First-principles data

* Ge2PbSi [Pmm2, orthorhombic], +0.8% uniaxial strain along [100]: DFT (PBEsol) mean atomic volume 26 Å^3/atom
* Hf3S4Se4Zr [P3m1, trigonal], +1.6% biaxial strain in the (0001) plane: PBE+D3(BJ) mean atomic volume 24 Å^3/atom
* GeSiO4 [Cmmm], +1.5% uniaxial strain along [100]: vdW-DF-C09 mean atomic volume 9 Å^3/atom
* Hf3O8Si [Amm2, orthorhombic]: DFT (PBEsol) mean atomic volume 10 Å^3/atom
* stannite CdCu2Se4Sn: DFT (PBEsol) mean atomic volume 24 Å^3/atom [experiment: volume = 24.26 Å³/atom (diffraction)]
* Si2CGe [P-4m2], -2% biaxial strain in the (001) plane: GFN1-xTB (tight binding) mean atomic volume 16 Å^3/atom
* gray tin (Sn): GFN1-xTB (tight binding) mean atomic volume 34 Å^3/atom [experiment: volume = 34.19 Å³/atom (diffraction)]
* NiPtSi2 [Pmc21, orthorhombic], -1.6% biaxial strain in the (100) plane: PET-OMat-S (machine-learned potential) mean atomic volume 14 Å^3/atom